DFT results

HSE12s run on monoclinic Sn₇Si₅ (Pm, No. 6) finished: calculated widest gap in the density of states around EF = 0.543 eV, calculated energy gap between occupied and unoccupied states = 0.543 eV
DD-RSH-CAM run on cubic Ba₂InSbO₆ (Fm3̄m, No. 225), tantalum-for-antimony substitution (Ta_Sb), substituted fraction x = 1/4 finished: calculated widest gap in the density of states around EF = 4.311 eV, calculated energy gap between occupied and unoccupied states = 4.311 eV
DFT (LDA) run on tetragonal Rb₂SeBr₄ (I4/mmm, No. 139) finished: calculated widest gap in the density of states around EF = 1.732 eV, calculated energy gap between occupied and unoccupied states = 1.732 eV
r²SCAN+D3(BJ) run on trigonal Cs₂LiRhCl₆ (P3̄m1, No. 164), bromine-for-chlorine substitution (Br_Cl), substituted fraction x = 1/18 finished: calculated widest gap in the density of states around EF = 2.051 eV, calculated energy gap between occupied and unoccupied states = 2.051 eV
DD-r²SCANH run on tetragonal RbTlClBr (P4/mmm, No. 123), neutral rubidium interstitial (Rbᵢ), periodic cell with 32 atoms finished: calculated widest gap in the density of states around EF = 2.988 eV, total spin moment per cell = 1 μ_B, largest atomic spin magnetic moment = 0.104 μ_B
r²SCAN+D3(BJ) run on orthorhombic NbVO₅ (Pnma, No. 62), bismuth-for-niobium substitution (Bi_Nb), substituted fraction x = 1/4 finished: calculated widest gap in the density of states around EF = 1.858 eV, calculated energy gap between occupied and unoccupied states = 1.858 eV
hybrid DFT (HSE06) run on Ba5Bi2O2 (C2/m) finished: calculated widest gap in the density of states around EF = 1.436 eV, calculated energy gap between occupied and unoccupied states = 1.436 eV
SOGGA run on cubic LiZrNiIn (F4̄3m, No. 216), neutral zirconium vacancy (V_Zr), periodic cell with 32 atoms finished: calculated widest gap in the density of states around EF = 0.290 eV, calculated energy gap between occupied and unoccupied states = 0.000 eV
optB86b-vdW run on tetragonal Mg₂CdZn₂Te₅ (I4̄m2, No. 119) finished: calculated widest gap in the density of states around EF = 1.291 eV, calculated energy gap between occupied and unoccupied states = 1.291 eV
DD-r²SCANH run on alpha-V₂O₅ (Pmmn, No. 59), manganese-for-vanadium substitution (Mn_V), substituted fraction x = 1/8 (remark: doubtful) finished: calculated widest gap in the density of states around EF = 3.598 eV; vs expt.: undoped V2O5 (orthorhombic alpha-V2O5, Pmmn): optical gap 2.47 eV (powder, UV-Vis absorption)
GW (G0W0 from r²SCAN) run on tetragonal AuCl (I4₁/amd, No. 141), iodine-for-chlorine substitution (I_Cl), with 6.25% iodine finished: calculated widest gap in the density of states around EF = 3.574 eV, calculated energy gap between occupied and unoccupied states = 3.574 eV
hybrid DFT (HSE06) run on tetragonal InSb₂O₄Br (P4/mmm, No. 123), neutral oxygen vacancy (V_O), periodic cell with 32 atoms (remark: doubtful) finished: calculated widest gap in the density of states around EF = 1.008 eV
PBE0@PBE run on rhombohedral Tl₃AsS₃ (R3m, No. 160), ε_biaxial = +1.6%, strain plane (0001) finished: calculated widest gap in the density of states around EF = 1.979 eV, calculated energy gap between occupied and unoccupied states = 1.979 eV
hybrid DFT (HSE06) run on monoclinic Al₆PAs₃Sb₂ (Pm, No. 6), neutral phosphorus on the arsenic site (P_As) (site 1 of 3), periodic cell with 24 atoms finished: calculated widest gap in the density of states around EF = 1.435 eV, calculated energy gap between occupied and unoccupied states = 1.435 eV
hybrid DFT (HSE06) run on trigonal ZrSnPt₂S₈ (P3m1, No. 156) finished: calculated widest gap in the density of states around EF = 0.828 eV, calculated energy gap between occupied and unoccupied states = 0.828 eV
hybrid DFT (HSE06) run on rhombohedral In₃AlO₆ (R3̄, No. 148), zinc-for-aluminum substitution (Zn_Al) (site 1 of 2), substituted fraction x = 1/4 (remark: doubtful: the cells may be in different spin or electronic states, so their differences needn't come from the stated change) finished: calculated widest gap in the density of states around EF = 2.401 eV, calculated energy gap between occupied and unoccupied states = 0.462 eV